Tersoff (force field) gives 3C-SiC (space group F-43m, #216) ((110)-plane biaxial strain: +1%) a total energy per atom referenced to zero strain of 3.435 meV/atom and a mean biaxial stress (tension positive) of 5.534 GPa.
MACE-MPA-0 (machine-learned potential) predicts that Al₄Co₆NbTa (space group I4/mmm, #139) ((001)-plane biaxial strain: -2.25%) has a total energy per atom referenced to zero strain of 11.28 meV/atom and a mean biaxial stress (tension positive) of -6.497 GPa.
r2SCAN+SOC predicts that CoRuAu2 (space group I-4m2) (on the lattice of RuRhAu2) has a total magnetic moment per atom of 1.05 μB/atom.
GFN1-xTB (tight binding) gives Al4P2AsSb (space group P-42m) a cell volume per atom of 22.2 Å³ per atom.
DFT-HSE06 predicts that Sn₂Ir (space group I4/mcm, #140) has a cell volume per atom of 19.6 Å³ per atom. In experiments on Sn2Ir (Fm-3m), the volume is 21.22 Å³/atom (diffraction).
DFT-HSE06 predicts that Ni₇Li (space group Fm-3m, #225) has a total magnetic moment per atom of 0.66 μB/atom.
DFT-HSE06 gives Sn₂TiC₃ (space group P6₃mc, #186) a calculated min. direct gap of 2.564 eV.
DFT-PBEsol predicts that CdLiKSe₂ (space group P3m1, #156) has an elastic stiffness constant C13 of 17.34 GPa, an elastic stiffness constant C33 of 47.26 GPa, an elastic stiffness constant C44 of 17.78 GPa, a Voigt-Reuss-Hill Poisson ratio ν_VRH of 0.263, a polycrystalline longitudinal sound velocity of 3.609 km s⁻¹ and a transverse acoustic velocity vT in polycrystalline form of 2.045 km s⁻¹.
DFT-r2SCAN predicts that LiMgSr₂ (space group P4mm, #99) has a phonon-limited in-plane resistivity ρab at 300 K of 17.68 μΩ cm, a c-axis ρe-ph at 300 K of 19.92 μΩ cm, an electron-phonon coupling constant λ of 0.189 and a 300 K electron mean free path of 14.90 nm.
DFT-PBEsol predicts that BiLuLi₂Te₄ (space group P2/m, #10) (remark: doubtful) has an average electron effective mass of 0.23 m_0.
DFT (LDA) gives NbRb₂SeBr₃F₂ (space group Fmm2, #42) a formation energy from the elements of -2.04 eV/atom.
PET-MAD-S 1.6 (machine-learned potential) predicts that PbSi₃Ge₄ (space group R3m, #160) has an elastic stiffness constant C44 of 32.32 GPa, a Voigt-Reuss-Hill Poisson ratio ν_VRH of 0.266, a polycrystalline longitudinal sound velocity of 4.722 km s⁻¹, a transverse acoustic velocity vT in polycrystalline form of 2.666 km s⁻¹ and a θD from the mean sound velocity of 307.1 K.
WC gives InPdRuCa (space group F-43m, #216) a N(E) within ~0.2 eV of EF of 0.658 states/eV per atom and an average band velocity magnitude at EF of 3.946 10⁵ m/s.
MACE-MPA-0 (machine-learned potential) gives V₂ScN₂ (space group Immm, #71) a cell volume per atom of 11.5 Å³ per atom.
DFT-PBEsol predicts that AuMg₂Ba (space group R3m, #160) has a cell volume per atom of 28.9 Å³ per atom.
BEEF-vdW predicts that HfTiSe2Te2 (space group P-3m1) (remark: without LO-TO splitting) has a maximum zone-center phonon frequency (no LO-TO splitting) of 254 cm^-1.
DFT-PBEsol predicts that Cu₄NiTa (space group F-43m, #216) has a cell volume per atom of 12.2 Å³ per atom.
GAM gives Ba2Ca2SiGeO8 (space group Pm) a calculated bandgap energy of 3.95 eV.
DFT-PBEsol gives AlBa₃O (space group Pm-3m, #221) a bulk elastic modulus of 37 GPa.
LAK predicts that SnNiPd₂ (space group Fm-3m, #225) has a cell volume per atom of 16.0 Å³ per atom.
DFT-HSE06 predicts that AlGaY₃N₅ (space group I4mm, #107) has a lowest q = 0 optical phonon frequency ν_opt (minus sign if imaginary) of -285.3 cm^-1.
DFT-PBEsol gives RbCd₄P₂Bi (space group R-3m, #166) a lowest q = 0 optical phonon frequency ν_opt (minus sign if imaginary) of 25.45 cm^-1.
DFT-PBEsol gives MgBa₂Si (space group Amm2, #38) a formation energy from the elements of -0.21 eV/atom.
DFT (LDA) predicts that LaNi2P2 (space group I4/mmm) (-1% biaxial strain in the (001) plane) has a calculated bandgap energy of 0.00 eV. Measurements on unstrained LaNi2P2 (I4/mmm) find a band gap of 0 eV (a metal, no gap).